DFT-PBEsol run on Ti3Ru2Cu (space group P4/mmm), Au substituting for Cu, 1 in 4 finished: substitution energy E_sub = -0.5 eV
DFT-PBEsol run on Y3RhGa3Sn2 (space group P-62m), (10-10) surface, 6.2 Å film (remark: doubtful) finished: DOS near EF (about ±0.2 eV) = 0.644 states/eV per atom
DFT-PBEsol run on HfNi6Ge6 (space group P6/mmm) finished: V/N = 13 Å³/atom
DFT-HSE06 run on Sr4SbTe2Cl(100) (space group I4/mmm), 16.3 Å thick layer finished: specific surface energy = 0.3 J m⁻²
DFT-r2SCAN run on Nb3MoRu2 (space group P4/mmm), neutral Ru vacancy, 24-atom cell finished: DOS near EF (about ±0.4 eV) = 0.657 states/eV per atom
SevenNet-l3i5 (machine-learned potential) run on Ir2CoAl4 (space group R-3m) finished: VRH shear modulus G = 44.11 GPa, E_VRH = 122.1 GPa, C11 = 244.1 GPa, C12 = 150.5 GPa, C13 = 134.0 GPa, C33 = 260.8 GPa
mBEEF run on SrCoSi(100) (space group P4/nmm), 5.8 Å thick layer finished: calculated band gap Eg = 0.0 eV
GFN1-xTB (tight binding) run on Pt3TeSe5, sheet finished: calculated largest energy gap near the Fermi level = 0.978 eV, calculated energy separation between the highest filled and lowest empty states = 0.978 eV
PET-OMat-S (machine-learned potential) run on MgGa2SnN4 (space group I-42m), substitutional vanadium impurity at the Sn site, 1 in every 4 substituted finished: substitution energy E_sub = -2.0 eV
DFT-HSE06 run on GaAlP2 (space group C2), B substituting for Ga (site 3 of 3), 16.7% B finished: unit cell dimension a = 5.391 Å, lattice parameter b = 16.18 Å, length of lattice vector c = 5.398 Å, ⟨d⟩ from the doped site to its 4 NNs = 2.069 Å, ΔV/V (per-atom volumes) = -4.178 %
SevenNet-0 (machine-learned potential) run on In2Ga5PAs6 (space group R3m), neutral O interstitial defect (O_i), 42-atom supercell, elemental reference states finished: defect formation energy = -1.0 eV
r2SCAN+rVV10 run on SrFe2P4 (space group I4/mmm), substitutional S impurity at the P site (SP), 1 in every 16 substituted finished: substitution energy E_sub = 0.1 eV
GW (G0W0@r2SCAN) run on SrCaSi (space group F-43m) finished: calculated band gap Eg = 1.1 eV
DFT-HSE06 run on ScAuAl (space group P-62c), neutral missing Al atom (VAl), 36 atoms per supercell finished: DOS near EF (about ±0.4 eV) = 0.335 states/eV per atom
SCAN+rVV10 run on YMnC2 (space group P63/mmc), Cl substituting for C, 1 in 16 finished: DOS near EF (about ±0.4 eV) = 0.319 states/eV per atom, spin polarization around the Fermi energy = 16.09 %, net magnetic moment of the simulation cell (spin only) = 21.62 Bohr magnetons, largest on-site spin moment = 3.095 Bohr magnetons
DFT-PBEsol run on BaCaO2 (space group Pnma), substitutional Rb impurity at the Ba site (RbBa), 1 in every 8 substituted finished: substitution energy E_sub = 3.9 eV
SevenNet-0 (machine-learned potential) run on TiAlO3 (space group Pnma) finished: K0 = 207 GPa
DFT-PBEsol run on Fe6BGe2 (space group P-62m) finished: DOS near EF (about ±0.4 eV) = 0.675 states/eV per atom, spin polarization around the Fermi energy = -45.30 %, largest on-site spin moment = 2.264 Bohr magnetons
DFT-HSE06 run on BiAlO3 (space group Pcca) finished: unit cell dimension a = 5.340 Å, lattice parameter b = 5.033 Å, length of lattice vector c = 9.948 Å, calculated density = 7.054 g/cm³, avg. NN distance rNN = 1.852 Å, closest atom–atom distance = 1.779 Å [expt.: BiAlO3 (perovskite, R3c): density 8.201 g/cm³ (from unit-cell volume)]
r2SCAN+D3(BJ)-ATM run on Sc4CSb2 (space group I4/mmm), neutral H interstitial defect (H_i), 35-atom supercell, elemental reference states finished: defect formation energy = 0.3 eV
v2-sregTM run on Pt4Pd3(010) (space group Immm), 9.8 Å thick layer finished: vacuum work function = 5.5 eV
DFT-r2SCAN run on BaPdAg2In4 (space group R-3m), substitutional Fe impurity at the Pd site (FePd), 1 in every 4 substituted finished: substitution energy E_sub = 1.8 eV
DFT-r2SCAN run on Mg2PtPd3 (space group Cmmm), neutral missing Pd atom (VPd) (next to 4 Mg, 4 Pd and 4 Pt), 36 atoms per supercell finished: DOS near EF (about ±0.4 eV) = 0.453 states/eV per atom
PET-MAD-S 1.6 (machine-learned potential) run on Pt2GaSi(001) (space group P21/m), 18.7 Å thick layer finished: specific surface energy = 1.3 J m⁻²
vdW-DF-C09 run on NbV2Ga2(001) (space group C2/m), 14.5 Å thick layer (remark: doubtful: the cells may be in different spin or electronic states, so their differences needn't come from the stated change) finished: DOS near EF (about ±0.2 eV) = 0.900 states/eV per atom
DFT (LDA) run on NiNb2S6 (space group C2/m) finished: V/N = 18 Å³/atom
DFT-r2SCAN run on InGaAl3P5 (space group P1) finished: unit cell dimension a = 3.923 Å, lattice parameter b = 5.561 Å, length of lattice vector c = 10.39 Å
DFT-HSE06 run on Ge4SSe3 (space group P21/m), two-dimensional structure, 3 monolayers finished: calculated band gap Eg = 1.7 eV [expt.: GeS0.25Se0.75 (alloy, Pnma): band gap 1.27 eV (nanostructure, diffuse reflectance)]
PET-OMat-S (machine-learned potential) run on Ti3MoC3N(11-20) (space group R3m), 6.0 Å thick layer finished: specific surface energy = 2.8 J m⁻²
SG4 run on K2NaGaH6 (space group Fm-3m) finished: highest Γ-point phonon frequency of the simulation cell = 1512 cm^-1, νH = 0.190, polycrystalline longitudinal sound velocity = 5.029 km/s, polycrystalline transverse sound velocity = 3.113 km/s, Debye temperature (elastic) = 434.9 K
DFT-HSE06 run on ZnGaNO (space group Pca21), substitutional P impurity at the N site (PN), 1 in every 8 substituted finished: calculated largest energy gap near the Fermi level = 2.338 eV, calculated energy separation between the highest filled and lowest empty states = 2.338 eV
rSCAN run on BeZnTe2 (space group Pna21) (remark: doubtful: it includes the strain energy of another functional's geometry) finished: ΔEf = -0.5 eV/atom